Computed values

According to PBEsol, an Al$_{2}$AsGa$_{3}$Sb$_{4}$(010) slab (Cm, #8) (d$_{slab}$ = 4.3 Å) has a mean nearest-neighbour distance of 2.539 angstrom, a geometric slab thickness excluding atomic radii of 2.959 angstrom and a smallest interatomic separation of 2.416 angstrom.
According to LDA, the (110) surface of B2 ScAg (Pm-3m) (7.3 Å film) has an E$_{vac}$ − E$_{F}$ of 3.8 eV.
According to r²SCAN+D3(BJ), Sc4O3Se2S (C2) has a mean atomic volume of 17 Å^3/atom.
According to PBEsol, Ge$_{2}$PdPt (Pmn2$_{1}$, #31) has a mean atomic volume of 16 Å^3/atom.
According to PW91, a Zr$_\text{i}^{×}$ center in HfO$_{8}$Zr$_{3}$ (I$\bar{4}$2m, #121) (supercell size: 24 atoms, reference: pure elements) (remark: doubtful: it includes the strain energy of another functional's geometry) has an E$_{f}$ of 3.7 eV.
At the PBE level, β-tantalum heminitride shows a formation energy of -0.9 eV atom⁻¹. When it is measured, the formation enthalpy is -270.7 kJ/mol, or -0.9352 eV/atom (298.15 K, combustion bomb calorimetry).
According to PBEsol, HfNi2Si2 (I4/mmm) has a DOS within ~0.2 eV of E$_{F}$ of 0.532 states/eV per atom.
According to PBE, the (11-20) surface of ZrMoP2 (P-6m2) (4.9 Å film) has an E$_{vac}$ − E$_{F}$ of 3.9 eV.
At the PBE level, the (11-20) surface of CdZn4S4Se (R3m) (7.9 Å film) shows a surface energy of 0.3 J/m².
According to PW91, a Mg$_{2}$N$_{4}$SiSn(100) slab (I$\bar{4}$, #82) (d$_{slab}$ = 4.7 Å) has an ionisation energy of 4.3 eV.
At the r²SCAN level, a Cu$_{2}$NbTi(100) slab (P2/m, #10) (d$_{slab}$ = 9.6 Å) (remark: doubtful: it includes the strain energy of another functional's geometry) shows a surface energy of 2.2 J/m².
According to PBEsol, a V$_\text{Sn}^{×}$ center in HfO$_{4}$Sn (Cmmm, #65) (24-atom host supercell) has an average nearest-neighbor outward relaxation at the defect site of 0.187 angstrom and a maximum change in position of a host atom of 0.497 angstrom.